Task: estimate the r2SCAN result for V32N3 (P2/m).
Answer: single-crystal elastic constant C44 39.0 GPa, single-crystal elastic constant C55 75.3 GPa, single-crystal elastic constant C66 41.6 GPa, single-crystal elastic constant C15 -1.4 GPa, single-crystal elastic constant C25 -0.7 GPa and single-crystal elastic constant C35 -0.6 GPa

Q: What does r2SCAN give for Ba2Pd4GeAs3 (P-4m2)?
A: The plasma energy ħω_p is 3.93 eV, the Fermi-surface rms average of vF is 4.71 ×10⁵ m/s, the ρ·λ is 15.9 ×10⁻¹⁶ Ω m², the smallest principal plasma frequency is 2.03 eV, the ħω_p (max) is 4.60 eV and the resistivity–mean free path product along the best axis is 11.9 ×10⁻¹⁶ Ω m².

Task: estimate the r2SCAN result for Fe3B4 (Immm).
Answer: shear modulus μ 163 GPa, tensile modulus 405 GPa, Poisson ratio 0.24, D_calc 6.46 g/cm^3, K 261 GPa and A^U 0.20

Task: estimate the r2SCAN result for LiSrLaS3 (Pnma).
Answer: valence-band separation Ev1 − Ev2 0.01 eV

Task: estimate the r2SCAN result for Ca2Pd2As (Immm).
Answer: unscreened Drude ħω_p 3.67 eV, smallest principal value of unscreened ħω_p 0.40 eV, lowest plasmon energy 11.22 eV, interband transition threshold 0.32 eV, opaque-surface solar absorptance α_sol 51 % and luminous transmittance of a 10 nm thick film 26 %

Task: estimate the r²SCAN+rVV10 result for C36H34N2NiO6 (P-1).
Answer: ratio of bulk modulus to shear modulus 2.07, speed of longitudinal sound waves 4.15 km s⁻¹, transverse acoustic velocity 2.25 km s⁻¹, mean sound velocity vm 2.51 km s⁻¹, Debye characteristic temperature 355 K and minimum lattice thermal conductivity 1.1 W/m·K

Q: What does r2SCAN give for Hf4GaSiC2 (P-6m2)?
A: The real part of the dielectric function at 633 nm is -1.9 and the ε2 at 633 nm is 18.

Q: What does r²SCAN+rVV10 give for Li4Sr3Sb4 (Immm)?
A: The bulk modulus K is 38 GPa.

Task: estimate the r2SCAN result for WMoS4 (Cmm2).
Answer: r2SCAN band gap without spin-orbit coupling 1.09 eV
Measurements on WMoS4 (alloy, P63/mmc) find a band gap of 1.4 eV (photoluminescence at ambient conditions).

Q: What does r2SCAN give for Ir3Cu2 (R-3m)?
A: The calculated band-gap energy is 0.0 eV.

Task: estimate the r2SCAN result for Ca2Pt2As (Immm).
Answer: real part of the dielectric function at 633 nm -1.8 and ε2 at 633 nm 16

Q: What does r2SCAN give for TbRh3B2 (P6/mmm)?
A: The Vzz(Rh) is 6.43 ×10²¹ V/m², the η of the EFG at Rh is 0.75, the Vzz(B) is -0.41 ×10²¹ V/m², the η of the EFG at B is 0.00, the magnitude of CQ(B) is 0.401 MHz and the highest NQR transition frequency for B is 0.200 MHz.